| crystal | space group | system | method | result | observed |
|---|---|---|---|---|---|
| Sn4SbTe3 | R-3m, No. 166 | spin-orbit: if heavy | the Boltzmann equation for a metal (on r²SCAN's electron-phonon coupling, with PBEsol's spin-orbit correction) | intrinsic (phonon-limited) resistivity ρ at 300 K 59.78 uOhm cm; ρph(300 K) along the best-conducting direction (r2SCAN, SOC-corrected where applicable) 58.63 uOhm cm; ratio of worst-direction to best-direction resistivity in r2SCAN, after any SOC correction 1.03; conduction-electron mean free path at 300 K calculated with r2SCAN plus any correction for spin-orbit interaction 4.6 nm; Drude relaxation time at 300 K (r2SCAN, with any spin-orbit correction) 5.2 fs; electrical resistivity of a square nanowire 8 nm wide at 300 K (r2SCAN, with any SOC correction) 89.8 uOhm cm | - |
| ScTi2N3 | C2/m, No. 12 | spin-orbit: if heavy | phonons alone in r²SCAN, at 300 K | intrinsic (phonon-limited) resistivity ρ at 300 K 23.54 uOhm cm; conduction-electron mean free path at 300 K calculated with r2SCAN plus any correction for spin-orbit interaction 4.5 nm | - |
| ZrTi2PdO | Cmcm, No. 63 | spin-orbit: if heavy | phonons alone in r²SCAN, at 300 K | intrinsic (phonon-limited) resistivity ρ at 300 K 71.15 uOhm cm; conduction-electron mean free path at 300 K calculated with r2SCAN plus any correction for spin-orbit interaction 2.8 nm | - |
| FeCo4Ni7 | P4/mmm | - | phonons alone in PBEsol, with the spins held in order, at 300 K | intrinsic (phonon-limited) resistivity ρ at 300 K 2.04 uOhm cm; electron mean free path due to electron-phonon scattering at 300 K 67.5 nm | - |
| Fe3Pd4 | I4/mmm, No. 139 | - | phonons alone in PBEsol, with the spins held in order, at 300 K | intrinsic (phonon-limited) resistivity ρ at 300 K 2.82 uOhm cm; electron mean free path due to electron-phonon scattering at 300 K 60.7 nm | - |
| Ti6ON2 | Pnnm | spin-orbit: if heavy | phonons alone in r²SCAN, at 300 K | intrinsic (phonon-limited) resistivity ρ at 300 K 31.46 uOhm cm; conduction-electron mean free path at 300 K calculated with r2SCAN plus any correction for spin-orbit interaction 6.6 nm | - |
| Hf3ZrN4 | Pm-3m | spin-orbit: if heavy | the Boltzmann equation for a metal (on r²SCAN's electron-phonon coupling, with PBEsol's spin-orbit correction) | intrinsic (phonon-limited) resistivity ρ at 300 K 15.78 uOhm cm; ρph(300 K) along the best-conducting direction (r2SCAN, SOC-corrected where applicable) 15.78 uOhm cm; ratio of worst-direction to best-direction resistivity in r2SCAN, after any SOC correction 1.00; conduction-electron mean free path at 300 K calculated with r2SCAN plus any correction for spin-orbit interaction 4.5 nm; Drude relaxation time at 300 K (r2SCAN, with any spin-orbit correction) 3.8 fs; electrical resistivity of a square nanowire 8 nm wide at 300 K (r2SCAN, with any SOC correction) 22.0 uOhm cm | - |
| Ca2Ru2Al | Immm, No. 71 | spin-orbit: if heavy | phonons alone in r²SCAN, at 300 K | intrinsic (phonon-limited) resistivity ρ at 300 K 16.63 uOhm cm; electronic mean free path ℓ at T = 300 K 9.7 nm | - |
| ScZnIn | P-62m | spin-orbit: if heavy | phonons alone in r²SCAN, at 300 K | intrinsic (phonon-limited) resistivity ρ at 300 K 26.92 uOhm cm; conduction-electron mean free path at 300 K calculated with r2SCAN plus any correction for spin-orbit interaction 20.6 nm | - |
| ScZrN2 | R-3m, No. 166 | spin-orbit: if heavy | phonons alone in r²SCAN, at 300 K | intrinsic (phonon-limited) resistivity ρ at 300 K 13.47 uOhm cm; conduction-electron mean free path at 300 K calculated with r2SCAN plus any correction for spin-orbit interaction 8.0 nm | - |
| Mg3TaIr4 | Im-3m, No. 229 | spin-orbit: if heavy | the Boltzmann equation for a metal (on r²SCAN's electron-phonon coupling, with PBEsol's spin-orbit correction) | intrinsic (phonon-limited) resistivity ρ at 300 K 7.02 uOhm cm; ρph(300 K) along the best-conducting direction (r2SCAN, SOC-corrected where applicable) 7.02 uOhm cm; ratio of worst-direction to best-direction resistivity in r2SCAN, after any SOC correction 1.00; conduction-electron mean free path at 300 K calculated with r2SCAN plus any correction for spin-orbit interaction 26.5 nm; Drude relaxation time at 300 K (r2SCAN, with any spin-orbit correction) 29.3 fs; electrical resistivity of a square nanowire 8 nm wide at 300 K (r2SCAN, with any SOC correction) 12.2 uOhm cm | - |
| Ba2In7Ge | P4mm, No. 99 | spin-orbit: if heavy | phonons alone in r²SCAN, at 300 K | intrinsic (phonon-limited) resistivity ρ at 300 K 41.76 uOhm cm; conduction-electron mean free path at 300 K calculated with r2SCAN plus any correction for spin-orbit interaction 7.1 nm | - |
| BaZn3Al2 | P6/mmm, No. 191 | spin-orbit: if heavy | phonons alone in r²SCAN, at 300 K | intrinsic (phonon-limited) resistivity ρ at 300 K 22.10 uOhm cm; conduction-electron mean free path at 300 K calculated with r2SCAN plus any correction for spin-orbit interaction 9.1 nm | - |
| Fe6BP | P21/m, No. 11 | - | phonons alone in PBEsol, with the spins held in order, at 300 K | intrinsic (phonon-limited) resistivity ρ at 300 K 74.92 uOhm cm; electron mean free path due to electron-phonon scattering at 300 K 3.5 nm | - |
| Mn2Co3Si | Cmmm | - | phonons alone in PBEsol, with the spins held in order, at 300 K | intrinsic (phonon-limited) resistivity ρ at 300 K 31.38 uOhm cm | - |
| InTi3N2 | P63/mmc, No. 194 | spin-orbit: if heavy | phonons alone in r²SCAN, at 300 K | intrinsic (phonon-limited) resistivity ρ at 300 K 77.07 uOhm cm; conduction-electron mean free path at 300 K calculated with r2SCAN plus any correction for spin-orbit interaction 2.6 nm | - |
| Ni3Si | Pm-3m | spin-orbit: if heavy | phonons alone in r²SCAN, at 300 K | intrinsic (phonon-limited) resistivity ρ at 300 K 36.36 uOhm cm; conduction-electron mean free path at 300 K calculated with r2SCAN plus any correction for spin-orbit interaction 9.5 nm | resistivity = 80 μΩ cm (295 K, lower end of the range 80–90 quoted in a review's table) |
| Sc3AlB4 | P-6m2 | spin-orbit: if heavy | phonons alone in r²SCAN, at 300 K | intrinsic (phonon-limited) resistivity ρ at 300 K 23.27 uOhm cm; conduction-electron mean free path at 300 K calculated with r2SCAN plus any correction for spin-orbit interaction 5.5 nm | - |
| TiNb4C4 | C2/m | spin-orbit: if heavy | phonons alone in r²SCAN, at 300 K | intrinsic (phonon-limited) resistivity ρ at 300 K 21.77 uOhm cm; conduction-electron mean free path at 300 K calculated with r2SCAN plus any correction for spin-orbit interaction 8.8 nm | - |
| Sc6GeS3 | C2/m, No. 12 | spin-orbit: if heavy | phonons alone in r²SCAN, at 300 K | intrinsic (phonon-limited) resistivity ρ at 300 K 43.41 uOhm cm; conduction-electron mean free path at 300 K calculated with r2SCAN plus any correction for spin-orbit interaction 4.9 nm | - |
| TiV2C2 | R-3m, No. 166 | spin-orbit: if heavy | phonons alone in r²SCAN, at 300 K | intrinsic (phonon-limited) resistivity ρ at 300 K 17.66 uOhm cm; conduction-electron mean free path at 300 K calculated with r2SCAN plus any correction for spin-orbit interaction 12.9 nm | - |
| Ca2Rh3P | P4132 | spin-orbit: if heavy | phonons alone in r²SCAN, at 300 K | intrinsic (phonon-limited) resistivity ρ at 300 K 57.25 uOhm cm; conduction-electron mean free path at 300 K calculated with r2SCAN plus any correction for spin-orbit interaction 5.5 nm | - |
| Sc4Bi3Se | R-3m | spin-orbit: if heavy | the Boltzmann equation for a metal (on r²SCAN's electron-phonon coupling, with PBEsol's spin-orbit correction) | intrinsic (phonon-limited) resistivity ρ at 300 K 63.22 uOhm cm; ρph(300 K) along the best-conducting direction (r2SCAN, SOC-corrected where applicable) 50.13 uOhm cm; ratio of worst-direction to best-direction resistivity in r2SCAN, after any SOC correction 2.64; conduction-electron mean free path at 300 K calculated with r2SCAN plus any correction for spin-orbit interaction 5.4 nm; Drude relaxation time at 300 K (r2SCAN, with any spin-orbit correction) 11.6 fs; electrical resistivity of a square nanowire 8 nm wide at 300 K (r2SCAN, with any SOC correction) 77.1 uOhm cm | - |
| Ca2ZnSi | Amm2, No. 38 | spin-orbit: if heavy | phonons alone in r²SCAN, at 300 K | intrinsic (phonon-limited) resistivity ρ at 300 K 34.57 uOhm cm; conduction-electron mean free path at 300 K calculated with r2SCAN plus any correction for spin-orbit interaction 8.9 nm | - |